DFT results

With PBEsol, we obtain for the (110) surface of CrN₂Ti [P4/mmm] (8.3 Å slab) a work function of 3.4 eV.

With PBEsol, we obtain for the (110) surface of Cu2InAl3 [Fmm2] (6.5 Å film) a work function of 4.4 eV.

Calculations on the (112̄0) surface of GaInTe₂ [R3̄m] (8.5 Å slab) with r²SCAN yield a work function of 4.7 eV.

With PBEsol, we obtain for the (001) surface of In2Ga [I4/mmm] (6.3 Å film) a work function of 4.2 eV.

Calculations on a thin (111)-oriented layer of CdMg₃ (with a thickness of about 8 Å) with LDA yield a work function of 4.0 eV.

With r²SCAN, we obtain for the (111) surface of L12 HfRh₃ (6.7 Å slab) a work function of 4.7 eV.

Calculations on a (111) film of In (about 9 Å thick) with PBE yield a work function of 3.8 eV.

With AM05, we obtain for the (101̄1) surface of In₂Sb₃ [P3̄m1] (14.3 Å slab) a work function of 4.1 eV.

With PBE, we obtain for a thin (100)-oriented layer of BCaGeP (approximately 8 Å thick, indexed in the ordered unit cell, with Si on the outermost Ge sites) a work function of 3.7 eV.

With PBEsol, we obtain for the (101̄0) surface of C14 Be₂Fe (10.8 Å slab) a work function of 4.9 eV.

Calculations on a thin (110)-oriented layer of Al₂RhRu (approximately 10 Å thick, with Si on the outermost Al sites) with PBEsol yield a work function of 5.0 eV.

Calculations on an I_S center in a sheet of hafnium disulphide (HfS₂) (site fraction 1/24) with PBE (remark: doubtful) yield a work function of 5.0 eV.

With r2SCAN+rVV10, we obtain for a nanosheet of HfSeTe [P3m1] (2L) (remark: doubtful) a work function of 4.9 eV.

With PBE, we obtain for the (100) surface of AuCu₂PdSn₂ [I4mm] (4.0 Å slab) a work function of 4.3 eV.

With PBEsol, we obtain for a Sb_Sn center in a sheet of Se₄SnTi (25% Sb doping) a work function of 5.7 eV.

Calculations on a sheet of PdPtSTe [R3m] (2 layers) with LDA (remark: doubtful) yield a work function of 5.8 eV.

With PBE, we obtain for the (010) surface of O₄TiV [Cmmm] (13.2 Å slab) a work function of 5.4 eV.

Calculations on the (001) surface of WMo2 [I4/mmm] (9.4 Å film) with PBEsol yield a work function of 4.0 eV.

Calculations on the (112̄0) surface of AgCd [P6̄m2] (10.5 Å slab) with PBE+D3 yield a work function of 4.1 eV.

Calculations on the (100) surface of Si₂TiZr [Pmn2₁] (3.7 Å slab) with r²SCAN yield a work function of 4.0 eV.

With r²SCAN, we obtain for a thin (110)-oriented layer of BiNa (slab thickness ca. 12 Å, Miller indices {100} in the underlying cubic lattice, Cd substitution at the outermost Na positions) a work function of 4.4 eV.

With LDA, we obtain for the (001) surface of Ni3In2Sb2 [C2/m] (5.0 Å film) a work function of 4.4 eV.

With PBEsol, we obtain for the (110) surface of HfFeSe [F-43m] (6.1 Å film) (remark: doubtful) a work function of 3.7 eV.

With PW91, we obtain for the (100) surface of CoNi2Si6 [I4/mmm] (3.8 Å film) a work function of 4.4 eV.

With PBEsol, we obtain for a thin (110)-oriented layer of BeOs₂Si (approximately 8 Å thick, indexed in the ordered unit cell, with Cd on the outermost Be sites) a work function of 4.5 eV.

With PBEsol, we obtain for the (010) surface of CoFe [Imma] (5.9 Å film) a work function of 4.9 eV.

Calculations on the (010) surface of MoTaW [Fmm2] (9.2 Å slab) with PBEsol yield a work function of 4.7 eV.

Calculations on the (110) surface of FeNiB [Fmmm] (3.6 Å film) with PBEsol yield a work function of 4.6 eV.

With LDA, we obtain for a nanosheet of BrHgP [Cm] (2L) (remark: doubtful) a work function of 3.6 eV.

With PBEsol, we obtain for the (112̄0) surface of AlIn₂P₂Sb [P3̄m1] (5.7 Å slab) a work function of 4.4 eV.

Calculations on the (311) surface of Cu [Fm-3m] (9.7 Å film) with PW91 yield a work function of 4.3 eV. As measured, it has a work function of 4.42 eV ((311) face).

Calculations on the (10-11) surface of GeSb2Se2Te2 [R-3m] (3.5 Å film) with LDA yield a work function of 5.0 eV.